First-principles data

Ti8Co6PdPt in P2/m | EAM (force field) | volume: 15 Å³/atom
Ca2ScSbO6 in Fm-3m | PBEsol | volume: 13 Å³/atom
EuCuTeF in P4/nmm | PBEsol+U | volume: 20 Å³/atom
NbSi2O6 in P-31m | MACE-MPA-0 (machine-learned potential) | volume: 10 Å³/atom
ordered Cd0.125Zn0.875O in P3m1 | MACE-MPA-0+D3(BJ) (machine-learned potential) | volume: 13 Å³/atom
LaTa2Ge2 in I4/mmm, +0.75% (100) biaxial strain | PET-OMAD-S (machine-learned potential) | volume: 20 Å³/atom
Au, -1.5% (111) biaxial strain | EAM (force field) | volume: 17 Å³/atom; vs measured: unstrained Au (Fm-3m): volume 16.96 Å³/atom (diffraction)
NaCuSe in P63/mmc | WC | volume: 20 Å³/atom; vs measured: NaCuSe (P4/nmm): volume 19.11 Å³/atom (diffraction)
Ga3Al2P4As in R3m | GFN1-xTB (tight binding) | volume: 22 Å³/atom
Tl2TiFCl4 in P4/mmm | HSE06 | volume: 29 Å³/atom
Ag2CuInS4 in I-42m, -0.8% (001) biaxial strain | r2SCAN | volume: 22 Å³/atom
cubic CaSiO3 perovskite, uniaxial strain ∥ [001]: -1.5% | r2SCAN | volume: 9 Å³/atom; vs measured: unstrained CaSiO3 (P-1): volume 12.56 Å³/atom (diffraction)